DFT results

revPBE run on B2 ScCu, (110) surface, 18.5 Å thick finished: calculated band gap = 0.00 eV; vs experiment: bulk ScCu (CsCl type, Pm-3m): band gap = 0 eV (a metal, no gap)
DFT (r2SCAN) run on LaB2O4Cl [P-1] finished: lattice constant a = 4.240 Å, lattice parameter b = 6.624 Å, cell length c = 8.179 Å, calculated density = 3.988 g/cm^3, mean nearest-neighbor separation = 1.670 Å, mean Cl NN distance = 2.854 Å; vs experiment: a = 4.235, b = 6.622, c = 8.193 Å (diffraction, on the paper's own axes)
PET-OMat-S (machine-learned potential) run on Cd1 Cr1 Se2 [R3m] finished: stiffness matrix element C44 = 5.59 GPa, ν_VRH = 0.431, longitudinal wave speed cL in a polycrystal = 3.402 km/s, aggregate shear-wave velocity VS = 1.182 km/s, Debye temperature (elastic) = 133.3 K
DFT (LDA) run on Mo1 Se1 Te1 [Pm], antimony replacing molybdenum (next to 2 Mo, 2 Se and 4 Te), 12.5% Sb doping finished: density of electronic states g(E) within roughly 0.4 eV on either side of the Fermi level = 0.411 states/eV per atom